Simulation summary

Task: estimate the DFT-PBE result for HfO2 (100) in #29 (7.9 Å film).
Answer: computed lowest direct band-gap energy E_dir 4.110 eV
Experiment gives bulk HfO2 (monoclinic, P21/c) a smallest direct gap of 5.61 eV (powder, 300 K, diffuse reflectance).